With DFT (r2SCAN), we obtain for Ca4LaSbTe4 in Cmcm a magnetic moment of 0.00 μB per atom.
With DFT (r2SCAN), we obtain for LiNi2Be in Fm-3m a shear modulus of 81 GPa and a Young's modulus of 204 GPa.
Calculations on B₂NiRu₂Zr in Cmmm with r2SCAN, from the elastic constants yield a longitudinal sound speed of a polycrystal of 6.99 km/s, a shear sound speed of a polycrystal of 3.83 km/s and a Debye temperature from the elastic constants of 558 K.
Calculations on Pa₂U in P6₃/mmc with DFT (PBE) yield a formation energy of 0.18 eV per atom.
Calculations on AgAlS₂ in Pmc2₁ with hybrid DFT (HSE06) yield a volume of 21.4 Å³ per atom. As measured, AgAlS2 (P3m1) has a volume of 18.14 Å³/atom (diffraction).
Calculations on Ag₂F₉K₂ in C2/m with DFT (r2SCAN) yield a density of 3.43 g/cm³, an energy above competing phases of 69 meV/atom and a cohesive energy of 2.91 eV/atom.
With r2SCAN+U, we obtain for monoclinic FeNbO₄ in P2/c a density of 5.39 g/cm³.
With DFT (r2SCAN), we obtain for Cr₂S₈TlV₃ in Cm a largest atomic moment of 2.74 μB, a magnetisation of 0.18 T and a lead of parallel spins over the best other order of -27 meV per magnetic atom.
Calculations on InLiPtZr in F4̄3m with DFT (PBE) yield a formation energy of -0.77 eV per atom.
Calculations on Se in Pm-3m with DFT (PBE) yield a density of 5.78 g/cm³, an energy above competing phases of 185 meV/atom, a cohesive energy of 2.44 eV/atom and a states at Fermi level of 0.52 per eV per atom. As measured, Se (P3121) has a cohesive energy of 237 kJ/mol (0 K). As measured, Se (gray (metallic), hexagonal, P3121) has a density of 4.81 g/cm³ (293 K).
Calculations on As₄La₄Pd₃ in Imm2 with DFT (PBE) yield a magnetic moment of 0.00 μB per atom.
Calculations on BeLi₂S₄Si in I4̄ with hybrid DFT (HSE06) yield a magnetic moment of 0.00 μB per atom.